According to DFT (PBEsol), ordered BeHg0.5Zn0.5S2 (Cm, #8) has a cell volume per atom of 17.9 Å^3/atom.
According to rSCAN, Ni2AuCd (P4/mmm) has a cell volume per atom of 14.3 Å^3/atom.
According to DFT (PBEsol), LuScZnIn (I4/mmm, #139) (biaxial ε∥ = -3%, (110) plane) has a cell volume per atom of 20.5 Å^3/atom.
At the SCAN+rVV10 level, ordered Rb0.75K0.25I (Cmmm, #65) (biaxial ε∥ = -3%, (001) plane) shows a cell volume per atom of 45.7 Å^3/atom.
At the HSE03 level, MoP (P-6m2, #187) (biaxial ε∥ = -1.5%, (11-20) plane) shows a cell volume per atom of 13.9 Å^3/atom. As measured, unstrained MoP (P-6m2) has a volume of 14.35 Å³/atom (diffraction).
According to MACE-MPA-0+D3(BJ) (machine-learned potential), YInSe3 (P3m1, #156) has a cell volume per atom of 28.6 Å^3/atom.
According to PET-MAD-S 1.6 (machine-learned potential), Mg5ZnO6 (P4/mmm, #123) (biaxial ε∥ = +2%, (001) plane) has a cell volume per atom of 9.6 Å^3/atom.
At the DFT (r2SCAN) level, Co2N (Pnnm, #58) shows a cell volume per atom of 8.9 Å^3/atom. When it is measured, the volume is 9.52 Å³/atom (diffraction).
At the PBEsol+D3(BJ) level, zinc-blende ZnS (-1% [001] uniaxial strain) shows a cell volume per atom of 18.7 Å^3/atom. As measured, unstrained ZnS (F-43m) has a volume of 19.78 Å³/atom (diffraction).
At the DFT (r2SCAN) level, Sn3Si7 (I-4m2) shows a cell volume per atom of 24.0 Å^3/atom.
At the PET-OMAD-S (machine-learned potential) level, Al6As5Sb (P-4m2, #115) (at 3 GPa) shows a cell volume per atom of 22.9 Å^3/atom.
At the optPBE-vdW level, ordered InP0.4As0.4Sb0.2 (Cm, #8) (-0.8% [100] uniaxial strain) shows a cell volume per atom of 29.8 Å^3/atom.
According to DFT (r2SCAN), Hf3TaC4 (Pmmm) has a cell volume per atom of 12.1 Å^3/atom.
At the PET-OMAD-S (machine-learned potential) level, SrMgAu2Ge2 (P-3m1, #164) shows a cell volume per atom of 20.5 Å^3/atom.
According to PET-OMat-S+D3(BJ) (machine-learned potential), chalcopyrite MgSiAs2 (I-42d, #122) has a cell volume per atom of 23.2 Å^3/atom.
At the MACE-MPA-0 (machine-learned potential) level, InGa3NP2As (Pmm2) shows a cell volume per atom of 20.1 Å^3/atom.
According to DFT (PBEsol), ordered BeZnSe1.5S0.5 (Cm, #8) has a cell volume per atom of 18.7 Å^3/atom.
According to OFR2, SnGe3 (P-4m2) has a cell volume per atom of 25.4 Å^3/atom.
At the DFT (PBEsol) level, Mg7Sb (P-6m2, #187) shows a cell volume per atom of 22.5 Å^3/atom.
At the MACE-MPA-0 (machine-learned potential) level, ordered Ge0.25Si0.75 (Pmmn, #59) (biaxial ε∥ = +1.5%, (001) plane) shows a cell volume per atom of 21.4 Å^3/atom.
At the HSE12 level, ordered Hg0.25Mg0.75S0.25Te0.75 (P3m1, #156) shows a cell volume per atom of 31.0 Å^3/atom.
At the optB88-vdW level, InGa2P2As (I-4m2, #119) (biaxial ε∥ = +2.4%, (001) plane) shows a cell volume per atom of 24.1 Å^3/atom.
At the MACE-MPA-0 (machine-learned potential) level, LaNbS4 (C2/c) shows a cell volume per atom of 23.8 Å^3/atom.
At the SCAN+rVV10 level, NaAlPoTe (Ima2) shows a cell volume per atom of 29.5 Å^3/atom.